Computed values

| compound | space group | system | theory | remark | result | measured |
|---|---|---|---|---|---|---|
| InAlPAs | Pmm2 | shear strain of +5.4% between the [100] and [010] directions | GGA-PBEsol | - | mean distance to the nearest neighbour 2.485 Å; shortest distance from P to its first shell of neighbours 2.401 Å; longest distance from P to its first shell of neighbours 2.540 Å | - |
| LiNi2Sn | Fm-3m | -2% biaxial strain in the (110) plane | PET-OMAD-S (machine-learned potential) | - | energy relative to the unstrained cell 6.899 meV/atom; mean in-plane stress, positive in tension -4.457 GPa | - |
| PbSnSeTe | P4/mmm | (001)-plane biaxial strain: +3% | GGA-PBE | - | volume 33 Å³/atom | - |
| Ga5AlP2As4 | R3 | - | GGA-PBEsol | - | electron effective mass 0.10 m_e | - |
| GaNbSe4 | P2/m | - | PBE+D3(BJ) | - | volume 22 Å³/atom | - |
| Zn2ScAl3O8 | R-3m | -0.8% biaxial strain in the (0001) plane | GGA-PBEsol | - | volume 10 Å³/atom | - |
| zincblende InSb | F-43m | +0.5% strain applied along the [111] axis | r²SCAN | without LO-TO splitting | highest zone-center phonon 173 cm-1 | unstrained InSb (F-43m): highest zone-centre phonon 184.8 cm⁻¹ |
| Bi4Se3Te3 | P2/m | - | PET-OMAD-S+D3(BJ) (machine-learned potential) | - | formation energy -0.3 eV/atom | - |
| InAl7N8 | P3m1 | - | GGA-PBE | - | hole mass (harmonic mean over directions) 0.818 m_e | - |
| ZrHfO4 | P-4m2 | at 3 GPa | GGA-PBE | - | calculated band gap 4.3 eV | - |
| Sn4Ge2SeTe5 | P3m1 | (0001)-plane biaxial strain: -3% | GGA-PBE | - | strain normal to the (0001) plane 3.522 % | - |
| Ru2CoPdSi8 | R3m | - | vdW-DF-C09 | - | density of states within about 0.4 eV of the Fermi level 0.373 states/eV per atom | - |
| TiNbV2N4 | P3m1 | - | PET-OMat-S (machine-learned potential) | - | bulk modulus 236 GPa | - |
| EuAl2Si2 | P-3m1 | on the lattice of CaAl2Si2 | r2SCAN+rVV10 | - | largest spin moment on one atom 6.455 μB | - |
| LiBiO2 | P63/mmc | - | WC | - | hole mass (harmonic mean over directions) 1.715 m_e | - |
| Mg2GeO4 | Fd-3m | - | AM05 | - | electron effective mass 0.32 m_e | - |
| Ga3PAsSb | Cm | - | GGA-PBEsol | - | formation energy -0.3 eV/atom | - |
| HgBe3S2Se2 | Pmm2 | - | LDA | - | electron effective mass 0.24 m_e | - |
| MgSiAs2O8 | Amm2 | +2% strain applied along the [010] axis | LDA | - | calculated smallest direct gap 2.171 eV | - |
| TiHfO4 | Cmmm | (001)-plane biaxial strain: +1.6% | GGA-PBEsol | - | volume 12 Å³/atom | - |
| Ni6MnSe8 | Fm-3m | - | GGA-PBEsol | - | magnetic moment 0.2 μB/atom | - |
| HgInGaTe4 | Aem2 | - | optB88-vdW | - | formation energy -0.3 eV/atom | - |
| Y2OSe2 | - | two-dimensional (2D) nanosheet, at the lattice parameters of Bi2OSe2 | optB88-vdW | - | calculated band gap 0.4 eV | - |
| Hf3VCN3 | Amm2 | at the lattice parameters of Ti3VCN3 | SCAN | - | density of states within about 0.2 eV of the Fermi level 0.325 states/eV per atom | - |